monoclinic GeS3Si2Y6 (C2/m, No. 12) by r²SCAN => single-crystal elastic constant C11 166 GPa, single-crystal elastic constant C12 33.6 GPa, single-crystal elastic constant C13 26.1 GPa, single-crystal elastic constant C22 126 GPa, single-crystal elastic constant C23 62.0 GPa, single-crystal elastic constant C33 137 GPa
orthorhombic AuBa2HfSe5 (Cmc2_1, No. 36) by r2SCAN+rVV10 => nearest-neighbour bond length d(Au–Se) 2.45 Å, nearest-neighbour bond length d(Hf–Se) 2.59 Å, nearest-neighbour bond length d(Ba–Se) 3.19 Å
Ca2PaN3 (Immm) by HSE => theoretical Eg 2.4 eV
cubic Cu3Ni (Pm-3m, No. 221) by r²SCAN => bare Drude plasma energy 6.22 eV, first (lowest) plasmon energy 5.44 eV, quasi-static Q_LSPR (−ε1/ε2) at 633 nm 0.31, solar absorptivity of the opaque material 32 %, fraction of daylight transmitted by a 10-nm-thick film 22 %, avg. Im ε_inter for λ from 800 to 2500 nm 35
NiCr2GeO6 (R3) by r2SCAN+U => Ni atomic magnetic moment μ(Ni) -1.66 μ_B
Tl5AcS4 (C2/m) by r2SCAN+rVV10 => theoretical smallest valence-to-conduction band separation at the same k-point 1.63 eV, theoretical SOC-corrected band gap 0.69 eV
orthorhombic AgSn3Sr2 (Pmm2, No. 25) by r²SCAN => V/N 31 Å³/atom
orthorhombic GeO6Pd2 (Pnnm, No. 58) by r²SCAN => ratio of bulk to shear moduli (K/G) 1.87, longitudinal wave speed cL 6.77 km/s, sound velocity vT (shear mode) 3.78 km/s, vm 4.21 km/s, TD 574 K, minimum lattice thermal conductivity 1.7 W/m·K
LiFeN (Pnma) by r²SCAN => effective mass of electrons 0.70 m₀
monoclinic InPd3Sb2 (P2_1/m, No. 11) by r²SCAN => V/N 20 Å³/atom
monoclinic CaCl4V (C2/m, No. 12) by HSE => maximum magnitude of the atomic-sphere moment μ(V) 2.52 μ_B
BaNi2Ga2 (P21/c) by r²SCAN => V/N 20 Å³/atom
monoclinic AlGa2O6Sc (C2/c, No. 15) by r2SCAN shifted to the HSE06 gap => long-wavelength refractive index 1.85, electronic contribution to the dielectric constant 3.41, optical constant n at 589 nm 1.87, optical birefringence (λ → ∞) 0.048, Δn(589 nm) 0.049, Vd 47
triclinic C34H20F4O2 (P-1, No. 2) by r2SCAN+rVV10 => V/N 10 Å³/atom; vs observed: volume = 10.09 Å³/atom (93 K, diffraction)
rhombohedral Ba3NaNbO6 (R-3c, No. 167) by r²SCAN => r2SCAN band gap without spin-orbit coupling 3.63 eV
monoclinic Bi2Hg (C2/c, No. 15) by r2SCAN+rVV10 => mean Bader atomic volume of mercury 29.0 Å3, mean Bader atomic volume of bismuth 32.3 Å3
monoclinic Ag2CrS6Ti2 (C2/m, No. 12) by r²SCAN => V/N 19 Å³/atom
tetragonal AuIr2Ti2 (P4/mbm, No. 127) by r²SCAN => V/N 16 Å³/atom
tetragonal Cr2InPt9 (P4/mmm, No. 123) by r²SCAN => mean Bader effective charge QB of Cr 1.19 e, mean Bader effective charge QB of Pt -0.39 e, mean Bader effective charge QB of In 1.13 e
cubic CaIr4Zr (F-43m, No. 216) by r²SCAN => optical absorption per unit volume of a small spherical particle in water between 400 and 700 nm 8.9 μm²/μm³, optical absorption per unit volume of a small spherical particle in water between 700 and 1350 nm 2.9 μm²/μm³
monoclinic B8La2O15 (P2/c, No. 13) by GW (G0W0@r2SCAN) => spectral weight of the quasiparticle peak at the VBM 0.80, QP renormalization factor Z_CBM 0.84
monoclinic Nb2O5 (niobium(V) oxide) (P2_1/m, No. 11) by r2SCAN+rVV10 => hole effective mass at 23° from the normal to the bc plane 2.9 m₀, hole effective mass along [010] 3.3 m₀, hole mass 23° off the c-axis 5.0 m₀
triclinic C14H28N4O18S2V2 (P-1, No. 2) by r2SCAN+rVV10 => average spin moment per V atom including induced moments 1 μ_B
Na2PdS2 (Immm) by r²SCAN => ΔE(VB1–VB2) 0.43 eV